r2SCAN+SOC predicts that Li2AgF3 in Immm has a hole mass (harmonic mean over directions) of 1.553 m_e. SevenNet-0 (machine-learned potential) gives cubic perovskite BaNbO3 in Pm-3m a volume of 14.3 Å³/atom. Measurements on it find a volume of 13.18 Å³/atom (diffraction). hybrid DFT (HSE06) gives YLuSi₂O₇ in C2 an energy of mixing from Y2Si2O7 and Lu2Si2O7 in the C2/m structure of -0.216 meV/atom. hybrid DFT (HSE06) gives LaPtAs in I4₁md an elastic constant C33 of 217.7 GPa, an elastic constant C44 of 37.03 GPa, a Poisson's ratio (Hill average) of 0.330, a longitudinal speed of sound in a polycrystal of 4.168 km/s, a transverse speed of sound in a polycrystal of 2.102 km/s and an elastic Debye temperature of 248.3 K. DFT (PBEsol) predicts that InGa4P2As3 in R3m (-2.4% biaxial strain in the (0001) plane) has an energy relative to the unstrained cell of 13.61 meV/atom and a mean in-plane stress, positive in tension of -4.158 GPa. rVV10 predicts that Nb4C2SeSTe2 in Cm (+1.5% biaxial strain in the (100) plane, other dimensions held) (remark: without LO-TO splitting) has a top optical phonon of 538 cm-1. PET-OMAD-S (machine-learned potential) predicts that LiCuGa2Se4 in I-42m (+0.5% uniaxial strain along [100]) (remark: without LO-TO splitting) has a top optical phonon of 385 cm-1. DFT (r2SCAN) predicts that PbGe4SSe4 in R3m has a volume of 24.3 Å³/atom. hybrid DFT (HSE06) gives V₂Fe in P-3m1 a lowest optical phonon at the zone centre (negative if imaginary) of 261.6 cm⁻¹. optB88-vdW predicts that Sc2BiAs in R-3m has an energy of formation of -1.10 eV/atom. DFT (r2SCAN) gives HfZrCo₂Zn in Imm2 (uniaxial strain ∥ [010]: +2.25%) (remark: without LO-TO splitting) a top optical phonon of 252 cm-1. DFT-LDA predicts that La2Ni2AsP in P-6m2 has a volume of 18.8 Å³/atom.